Computed values

Zn₄IrCu [#139]; LAK (remark: doubtful: it includes the strain energy of another functional's geometry); formation energy per atom -0.28 eV atom⁻¹
NaRbK₂OI₂ [#107]; HSE06; calculated VBM–CBM gap 2.48 eV
BeCuAgSnTe₄ [#82]; MS1; average volume per atom 28.2 A^3/atom
Zn2STe [C2]; PBEsol; average volume per atom 23.3 A^3/atom
BaSn₂S₃ [#139]; r2SCANh; calculated minimum direct band gap 0.953 eV; median optical transition energy 3.338 eV
CoAgTe₄ [#10]; SevenNet-l3i5 (machine-learned potential); K_0 38 GPa
InAlBAs₃ [#156]; MS0; electronic DOS in a window of about ±0.2 eV centered on the Fermi energy 0.035 states/eV per atom
NbVTa2 [Fm-3m]; rev-vdW-DF2; electronic DOS in a window of about ±0.2 eV centered on the Fermi energy 1.598 states/eV per atom; mean magnitude of the group velocity on the Fermi surface 4.526 10⁵ m/s
B₇P₄Sb₃ [#160]; PBEsol; elastic constant C44 100.3 GPa; Poisson's ratio from the Hill-averaged bulk and shear moduli 0.180; hardness (Vickers, empirical estimate) 16.34 GPa; v_L (polycrystal) 7.655 km s⁻¹; isotropic aggregate V_S 4.783 km s⁻¹; Debye temperature from elastic constants 648.4 K
Pt₃Sn [#194], with the lattice vectors of Ni₃Sn; revTPSS (remark: doubtful); electronic DOS in a window of about ±0.2 eV centered on the Fermi energy 0.394 states/eV per atom
V₁₀InGa [#12]; PBEsol (remark: without LO-TO splitting); highest phonon wavenumber at q = 0 (without LO–TO splitting) 335 1/cm
γ-Si3N4 [Fd-3m], +2% biaxial strain in the (111) plane; sX-LDA; average volume per atom 8.2 A^3/atom; vs lab value: unstrained Si3N4 (P63/m): volume = 10.39 Å³/atom (200 K, diffraction)
ZnB₂O₄ [#15]; r2SCAN; average volume per atom 8.0 A^3/atom
lithium niobite (LiNbO₂), +2% (10-10) biaxial strain, out-of-plane dimension fixed; PET-OMat-S+D3(BJ) (machine-learned potential); strain-induced change in total energy 8.918 meV/atom; mean biaxial stress (tension positive) 6.900 GPa
LaTaN₂O [#46]; DSH+SOC; calculated minimum direct band gap 2.391 eV; vs lab value: LaTaN2O (alloy, Imma): band gap = 2.0 eV (optical measurement)
Hf₃Si₂ [#127], +1% (001) biaxial strain, out-of-plane dimension fixed; r2SCAN; average distance from each atom to its closest neighbor 2.644 Å; distance from silicon to the closest atom in its first coordination shell 2.476 Å; distance from Si to its farthest first-shell neighbor 2.807 Å
MgCN₂ [#166]; PBEsol (remark: doubtful); average lattice thermal conductivity at 300 K 21.15 W m⁻¹ K⁻¹; κ_L along the c axis at 300 K 22.99 W m⁻¹ K⁻¹; average lattice thermal conductivity of the isotopically pure crystal at 300 K 21.75 W m⁻¹ K⁻¹
LaMnBiO6 [P312]; r2SCAN (remark: not the ground state); magnetic moment 0.33 μB/atom
In₅Ga₃P₈ [#160]; r2SCAN; average volume per atom 23.7 A^3/atom
TaSe₂ [#166], +1% isotropic strain within the (0001) plane; r2SCAN+D3(BJ); a 3.514 Å; unit-cell parameter c 19.14 Å; mass density 8.247 g/cm3; average distance from each atom to its closest neighbor 2.596 Å; distance from selenium to the closest atom in its first coordination shell 2.596 Å; distance from Se to its farthest first-shell neighbor 2.596 Å; vs lab value: unstrained TaSe2 (3R, R-3m): a = 3.428, c = 19.1 Å (phase reported at Ta excess x 0.03-0.25); unstrained TaSe2 (CdCl2 type, R-3m): density = 8.593 g/cm³ (powder, X-ray density)
NbW [#74]; PET-MAD-S 1.6 (machine-learned potential); average volume per atom 16.9 A^3/atom
KNaNb2O6 [R3m]; BLYP (remark: doubtful: it includes the strain energy of another functional's geometry); formation energy per atom -2.55 eV atom⁻¹
SrOBr [C2/m]; r2SCAN+D3(BJ); min. optical phonon freq. at Γ (imag. as negative) 60.24 1/cm
Pd₁₀ZnHg [#12]; MACE-MPA-0 (machine-learned potential) (remark: without LO-TO splitting); highest phonon wavenumber at q = 0 (without LO–TO splitting) 198 1/cm
KBa₂O₆At [#148]; HSE06; average volume per atom 17.5 A^3/atom
Sc2InAlN4 [P3m1]; r2SCAN; a 3.452 Å; unit-cell parameter c 10.62 Å; mass density 4.358 g/cm3; average distance from each atom to its closest neighbor 2.027 Å
SrSb2SnO6 [R3]; PBEsol; calculated minimum direct band gap 2.913 eV
SrAgO₂ [#123], +1.6% [001] uniaxial strain; BEEF-vdW; electronic DOS in a window of about ±0.2 eV centered on the Fermi energy 0.170 states/eV per atom; mean magnitude of the group velocity on the Fermi surface 7.734 10⁵ m/s; strain-induced change in total energy 1.334 meV/atom; applied uniaxial stress (σ > 0 for tension) 1.898 GPa
ZrRu₂Si [#225], -2% [001] uniaxial strain; r2SCAN; strain-induced change in total energy 7.025 meV/atom; applied uniaxial stress (σ > 0 for tension) -7.623 GPa
Ag₂CdSiTe₄ [#121]; PBEsol (remark: without LO-TO splitting); highest phonon wavenumber at q = 0 (without LO–TO splitting) 343 1/cm
MgSbS₂I [#12]; r2SCAN; mass density 4.330 g/cm3; average distance from each atom to its closest neighbor 2.594 Å; a 13.19 Å; lattice constant b 3.949 Å; unit-cell parameter c 9.939 Å; ∠(a, c) of the conventional cell 92.78 °
Ba₂LuPdO₆ [#225]; HSE06; calculated VBM–CBM gap 0.00 eV